Simulation summary

Calculations on CaAlB₃O₇ (space group Cmme, no. 67) with r2SCAN yield a volume of 8.5 Å³/atom. Experiment gives CaAlB3O7 (Cmme) a volume of 8.51 Å³/atom (diffraction).
With r2SCAN, we obtain for Mg3TaPt12 (space group P4/mmm) a volume of 15.3 Å³/atom.
With r2SCAN, we obtain for PbNb(PO₄)₂ (space group C2/m, no. 12) a volume of 13.9 Å³/atom.
Calculations on Zn₂(BO₃)(OH)·H₂O (space group P1, no. 1) with r2SCAN+rVV10 yield a volume of 11.1 Å³/atom.
Calculations on Cs₃Y₂PaS₆ (space group C2/m, no. 12) with r2SCAN+rVV10 yield a volume of 28.7 Å³/atom.
With r2SCAN, we obtain for PdCuAl₂ (space group Fm3̄m, no. 225) a volume of 13.6 Å³/atom.
With r2SCAN, we obtain for Co₃Ni₂Ir₄ (space group C2/m, no. 12) a volume of 12.6 Å³/atom.
Calculations on Th₇Fe₃ (space group P6₃mc, no. 186) with r2SCAN yield a volume of 25.3 Å³/atom.
Calculations on Ca4ScSn3 (space group I4/mcm) with r2SCAN yield a volume of 29.2 Å³/atom.
Calculations on Rb2NaCuCl6 (space group Fm-3m) with r2SCAN+rVV10 yield a volume of 25.1 Å³/atom.
With r2SCAN+rVV10, we obtain for C₁₀H₉N₃O₂S₂ (space group P1̄, no. 2) a volume of 10.6 Å³/atom.
With r2SCAN, we obtain for Cu₇PSe₆ (space group P2₁3, no. 198) a volume of 18.2 Å³/atom. Measurements on Cu7PSe6 (Pna21) find a volume of 18.37 Å³/atom (diffraction).
Calculations on CsK₂OsBr₈ (space group P2/m, no. 10) with r2SCAN+rVV10 yield a volume of 31.4 Å³/atom.
Calculations on Pu₃CSb (space group Pm3̄m, no. 221) with r2SCAN yield a volume of 23.9 Å³/atom.
Calculations on YZn2In (space group Pmma) with r2SCAN yield a volume of 20.2 Å³/atom.
Calculations on YScZr (space group C2/m) with r2SCAN yield a volume of 26.7 Å³/atom.
With r2SCAN, we obtain for Ni₁₄GeAs (space group P4/mmm, no. 123) a volume of 10.9 Å³/atom.
With r2SCAN, we obtain for Rb₂Rh₂NpS₆ (space group C2/m, no. 12) a volume of 24.1 Å³/atom.
With r2SCAN+rVV10, we obtain for Tl₃ErBi₂S₆ (space group C2/m, no. 12) a volume of 26.3 Å³/atom.
Calculations on K₂MgPu₃O₁₂ (space group P1̄, no. 2) with r2SCAN yield a volume of 17.2 Å³/atom.
With r2SCAN, we obtain for Ta2NbMo (space group P4/mmm) a volume of 17.3 Å³/atom.
With r2SCAN, we obtain for NbZn2Ga (space group P4/mmm) a volume of 15.0 Å³/atom.
Calculations on Ca₃Au₃Sn (space group C2/m, no. 12) with r2SCAN yield a volume of 25.3 Å³/atom.
With r2SCAN, we obtain for Ba₂Cu₂Te₄O₁₁Br₂ (space group P1̄, no. 2) a volume of 17.9 Å³/atom.
With r2SCAN, we obtain for Sc₃CSb (space group Pm3̄m, no. 221) a volume of 18.4 Å³/atom.
Calculations on CeAg2SnBr8 (space group P2/m) with r2SCAN+rVV10 yield a volume of 31.1 Å³/atom.
With r2SCAN, we obtain for YIrAs (space group I4₁md, no. 109) a volume of 20.1 Å³/atom.
Calculations on Cr₃Mn₃B₄ (space group Amm2, no. 38) with r2SCAN yield a volume of 9.0 Å³/atom.
With r2SCAN+rVV10, we obtain for Rb₂TcBrCl₅ (space group I4mm, no. 107) a volume of 27.6 Å³/atom.
With r2SCAN, we obtain for ScRuRhSb (space group F-43m) a volume of 16.4 Å³/atom.
With r2SCAN, we obtain for Ga₆Al₇ (space group C2/m, no. 12) a volume of 17.6 Å³/atom.
With r2SCAN+rVV10, we obtain for TlSrYCl6 (space group P-31c) a volume of 32.5 Å³/atom.